Formula, Symmetry, Method, Remark, Result, experimental value
zinc germanium phosphide, #33, r²SCAN, -, cell volume per atom 19.9 Å^3/atom, ZnGeP2 (I-42d): volume = 20.05 Å³/atom (diffraction)
CsZnSb, P63/mmc, r2SCAN+rVV10, without LO-TO splitting, maximum zone-center phonon frequency (no LO-TO splitting) 203 cm-1, -
Os₂Be, #139, GGA-PBEsol, -, formation energy -0.11 eV/atom, -
KSbTe₂, #166, HSE, -, theoretical direct band gap 1.66 eV, -